Computed values

HgZnCd2Te4 in Pmm2
functional: Stillinger-Weber (force field)
cell volume per atom: 32.4 Å³/atom

AgInI4 in I-4, at 3 GPa
functional: r2SCAN
cell volume per atom: 35.6 Å³/atom

AgBSeS in Cc
functional: r2SCAN
cell volume per atom: 21.2 Å³/atom

dipalladium silicide (Pd2Si) in Fm-3m
functional: MACE-MPA-0 (machine-learned potential)
cell volume per atom: 15.7 Å³/atom
lab value: Pd2Si (P-62m): volume = 13.94 Å³/atom (diffraction)

AuRbKBr3F in Pm
functional: PBEsol
cell volume per atom: 29.3 Å³/atom

CaSnS2 in P4/mmm, +1.5% biaxial strain in the (001) plane
functional: LDA
cell volume per atom: 23.2 Å³/atom

Pt5In in P-62m
functional: optB86b-vdW
cell volume per atom: 16.1 Å³/atom

MoScN3 in Pmc2_1
functional: r²SCAN+SOC
cell volume per atom: 11.9 Å³/atom

ZrYB4 in P6/mmm
functional: LAK
cell volume per atom: 11.3 Å³/atom

AlCu in P4/mmm
functional: MACE-MPA-0 (machine-learned potential)
remark: doubtful: it relaxed to a cell whose proportions differ from the given one's by over 8%
cell volume per atom: 13.4 Å³/atom
lab value: AlCu (C2/m): volume = 14.03 Å³/atom (diffraction)

AlAuS2 in I-42d
functional: PBEsol
cell volume per atom: 20.4 Å³/atom

θ-MnN in I4/mmm, +0.8% biaxial strain in the (001) plane
functional: PBEsol
cell volume per atom: 8.6 Å³/atom

In2STeSe in Cc
functional: PBEsol
cell volume per atom: 29.9 Å³/atom

Na2KSb in R3m
functional: r2SCAN
cell volume per atom: 37.1 Å³/atom

Bi2Ti4Sb5As in Amm2, (010) in-plane biaxial strain of +1.2%
functional: r²SCAN+D3(BJ)-ATM
cell volume per atom: 21.8 Å³/atom

LuTi2InC in P4/mmm
functional: LDA
cell volume per atom: 16.3 Å³/atom

ZnBeS2 in P-4m2
functional: PBEsol
cell volume per atom: 16.6 Å³/atom

Al4AgCuIr2 in C222
functional: HSE06
cell volume per atom: 13.9 Å³/atom

IrHf in Pmma
functional: HSE06
cell volume per atom: 17.5 Å³/atom

GaZr2N in Cm
functional: r2SCAN
cell volume per atom: 16.2 Å³/atom

W3C2 in R-3c
functional: r²SCAN+SOC
cell volume per atom: 11.7 Å³/atom

AgGaSe2 in P3m1
functional: PET-OMat-S (machine-learned potential)
cell volume per atom: 22.7 Å³/atom
lab value: AgGaSe2 (I-42d): volume = 24.42 Å³/atom (diffraction)

MgAgKS2 in P2/c
functional: PBEsol
cell volume per atom: 24.6 Å³/atom

SrBa3N4Br2 in P1
functional: LDA
cell volume per atom: 22.3 Å³/atom

Al2PtIr in Pmmm
functional: r²SCAN+SOC
cell volume per atom: 13.9 Å³/atom

Pb4SrSe2S3 in Immm
functional: r²SCAN+rVV10+SOC
cell volume per atom: 27.5 Å³/atom

Al3MgBa in I-4m2, [100] axis strained uniaxially by +1%
functional: HSE06
cell volume per atom: 25.2 Å³/atom

Zn2ZrO4 in C2/m
functional: r2SCAN
cell volume per atom: 13.0 Å³/atom

lutetium monoxide (LuO) in P6_3/mmc
functional: LAK
cell volume per atom: 13.5 Å³/atom

NiVBaP2 in I-4m2, (110) in-plane biaxial strain of -0.8%
functional: PBEsol
cell volume per atom: 18.4 Å³/atom

Na2RbCsBrCl3 in Cm
functional: PBEsol
cell volume per atom: 31.4 Å³/atom

Sc2TeS in P63/mmc
functional: HSE06
cell volume per atom: 20.7 Å³/atom